Calculated properties

HSE06 gives cubic Sc₄C₃ (space group I4̄3d) a calculated minimum direct band gap of 1.01 eV. r2SCAN predicts that tetragonal Rh₂FeGe (space group I4/mmm) has a total magnetic moment per atom of 1.0 μB per atom. Measurements on Rh2FeGe (phase not stated) find a saturation moment per atom of 0.547 μB (77 K, in 3 kOe). r²SCAN+U fit to orders, Monte Carlo gives trigonal BaCoO₂ (space group P3₁21) (transition: Néel) an antiferromagnetic ordering temperature T_N by total-energy mapping of 176 K. Experimentally, it has a Néel temperature of 335 K (by magnetic susceptibility, on a powder). r²SCAN+U predicts that monoclinic Sr₂CeMnO₆ (space group P2₁/c) has a total magnetic moment per atom of 0.0 μB per atom. r²SCAN+rVV10 predicts that a (101̄4) slab of rhombohedral RbSrCl₃ (space group R3̄) has a surface energy γ of 0.2 J/m². PBEsol+DMFT at 600 K gives tetragonal Ga₂VO₄ (space group P4₁22) (double counting: following, bands: pbesol, kelvin: 600) a share of the density of states projected onto magnetic ions at the poorer gap edge in dynamical mean-field theory (0 if there is no gap or a wide band sets it) of 0.00 %. r²SCAN+DMFT at 600 K with a fixed double counting, paramagnetic predicts that monoclinic DyFeAl₄ (space group P2₁/m) (double counting: fixed, bands: r2scan, kelvin: 600) (remark: 4f levels left out; 4f moments left out) has an E_g (DMFT, paramagnetic) of 0.0 eV, a DMFT mass enhancement of 1.35, a DMFT Sommerfeld coefficient C_el/T per formula unit of 11.1 mJ/(mol K²), a largest dynamically screened local magnetic moment along a single axis in the paramagnetic phase (DMFT) of 0.43 μ_B and a max. local √⟨m_z²⟩ (DMFT) of 1.70 μ_B. r2SCAN gives hexagonal GdHg₃ (space group P6₃/mmc) a total magnetic moment per atom of 0.0 μB per atom. r2SCAN gives tetragonal Sr₃Ta₂O₇ (space group I4/mmm) an average volume per atom of 14 Å^3/atom. r2SCAN predicts that the (211) surface of CsN2 (space group Immm) has a work function Φ of 1.8 eV. the relaxation of a second structure type (r²SCAN) gives MgSnP2 (space group I-42d) a ΔE_g (DFT) for the transition to the α-NaFeO₂-type phase of -1.76 eV and a volume change on transformation to the α-NaFeO₂-type structure of -20.7 %. r2SCAN predicts that tetragonal Rh₆Ga₅ (space group I4/mmm) has an E_form of -0.7 eV per atom. HSE06, without spin-orbit coupling predicts that LiSi2N3 (space group Cmc21) has a calculated cell absorber E_g of 6.50 eV. As measured, it has a band gap of 6.4 eV (powder). the RPA on formation and cohesion (on r²SCAN's orbitals) gives rhombohedral GeMoO₂ (space group R3̄m) a cohesive energy in the random-phase approximation of 5.00 eV per atom and an E_f (RPA) of -1.22 eV per atom. r2SCAN gives tetragonal Na₂MgSnSe₄ (space group I4̄) an E_form of -1.1 eV per atom. r2SCAN predicts that a (110) slab of cubic Al₈Sb₇P (space group F4̄3m) has a surface energy γ of 0.6 J/m². r2SCAN gives a (120) slab of orthorhombic Mg₃ZnS₄ (space group Pmn2₁) a surface energy γ of 0.6 J/m². OFR2 predicts that hexagonal Mo₂Fe₃Si (space group P6₃/mmc) has a total magnetic moment per atom of 0.9 μB per atom. r2SCAN gives triclinic Fe₃Sn₂Ge₃ (space group P1̄) a calculated electronic band gap of 0.0 eV. r2SCAN predicts that the (110) surface of Li4ScF7 (space group F-43m) has a surface energy γ of 0.5 J/m². r²SCAN+U predicts that hexagonal La₂O₃ (space group P3̄m1) has an E_form of -3.8 eV per atom. In experiments on it, the formation enthalpy is -435 kcal/mol (298 K). HSE06 gives tetragonal BaGe₂P₂ (space group P4₂mc) a calculated minimum direct band gap of 1.35 eV and a calculated band gap in the presence of spin-orbit coupling of 1.25 eV. r²SCAN+U gives CdCrO(AsO4) (space group C2/c) an E_form of -1.8 eV per atom. r2SCAN predicts that orthorhombic Ca₂Zn₃Sn₆ (space group Cmcm) (element: Sn) has a ¹¹⁹Sn IS range over all sites of 0.40 mm/s and a ¹¹⁹Sn QS of 0.53 mm/s.